First-principles data

indium oxide hydroxide (Pmn2_1, #31) by HSE06 => computed band gap Eg 3.61 eV; vs experimental value: optical gap 3.7 eV (at an unstated temperature, by diffuse reflectance, on a powder)
CdPtSeO6 (P-31c, #163) by r2SCAN+rVV10 => computed band gap Eg 1.83 eV
calcite-type indium(III) borate by DD-r2SCANH with spin-orbit coupling => computed band gap Eg 6.28 eV; vs experimental value: band gap 5.3 eV (calcite type, powder)
Cd4BeTe5 (Imm2, #44) by HSE06 => computed band gap Eg 1.83 eV
anti-Ruddlesden–Popper Ba4As2O (I4/mmm, #139) by HSE06 => computed band gap Eg 1.23 eV
tetragonal beta-bismuth sesquioxide by HSE06 => computed band gap Eg 2.54 eV; vs experimental value: optical gap 2.27 eV (from a Tauc plot for an indirect gap, at an unstated temperature, by diffuse reflectance, on a powder)
NaCaIrH6 (F-43m, #216) by r2SCAN => computed band gap Eg 3.83 eV
aluminum orthoarsenate (I-4, #82) by HSE06 => computed band gap Eg 6.64 eV
ordered Hg0.25Cd0.75Se (P-43m, #215) by GW (G0W0@HSE06) => computed band gap Eg 1.41 eV
AgSn2As3 (Cc) by HSE06 => computed band gap Eg 0.00 eV
cubic K2NaYF6 by HSE06 => computed band gap Eg 8.58 eV
Co7Ge (Pmm2) by r2SCAN => computed band gap Eg 0.00 eV
orthorhombic Sr2Ge (Pnma) by evGW0 => computed band gap Eg 0.99 eV
Zr5Ru19P12 (P-62m, #189) by PBEsol => computed band gap Eg 0.00 eV
RhCu7 (Fm-3m) by r2SCAN => computed band gap Eg 0.00 eV
anti-Ruddlesden-Popper Sr4Sb2O (I4/mmm) by GW (G0W0@HSE06) => computed band gap Eg 2.13 eV
Li3MoO4 (P-1) by HSE06 => computed band gap Eg 1.97 eV
caesium magnesium chloride (P6_3/mmc, #194) by HSE06 => computed band gap Eg 6.80 eV; vs experimental value: band gap 8.5 eV
BiMg2FeO6 (R3, #146) by HSE06 => computed band gap Eg 2.67 eV
Ti3CS (Cmcm) by r2SCAN => computed band gap Eg 0.00 eV
Mg2Cd3TeS4 (C2, #5) by HSE06 => computed band gap Eg 2.60 eV
Cu2MoSe4 (I-42m, #121) by r2SCAN => computed band gap Eg 1.09 eV
Ni(NH3)2C2O4 (C2/m, #12) by HSE06 => computed band gap Eg 4.13 eV
Na2CaI4 (Cmmm, #65) by HSE06 => computed band gap Eg 4.96 eV
Sr3Fe2O5 (Immm, #71) by HSE06 => computed band gap Eg 2.07 eV
Cu3SbTe4 (I-42m, #121) by HSE06 with spin-orbit coupling => computed band gap Eg 0.00 eV
BaAgP (P63/mmc) by HSE06 => computed band gap Eg 0.74 eV
Hf3SnO8 (P2, #3) by HSE06 => computed band gap Eg 5.51 eV
Nb4AlC3 MAX phase by r2SCAN => computed band gap Eg 0.00 eV; vs experimental value: band gap 0 eV (Ti4AlN3 type, metallic, no gap)
Freon 116 (C2/m, #12) by r2SCAN+D4 => computed band gap Eg 9.76 eV
Al2O3 (Cmc21) by HSE06 => computed band gap Eg 6.06 eV; vs experimental value: Al2O3 (α (corundum), R-3c): band gap 9.0 eV (approximate value)
PdThTe2 (P3m1, #156) by HSE06 => computed band gap Eg 1.24 eV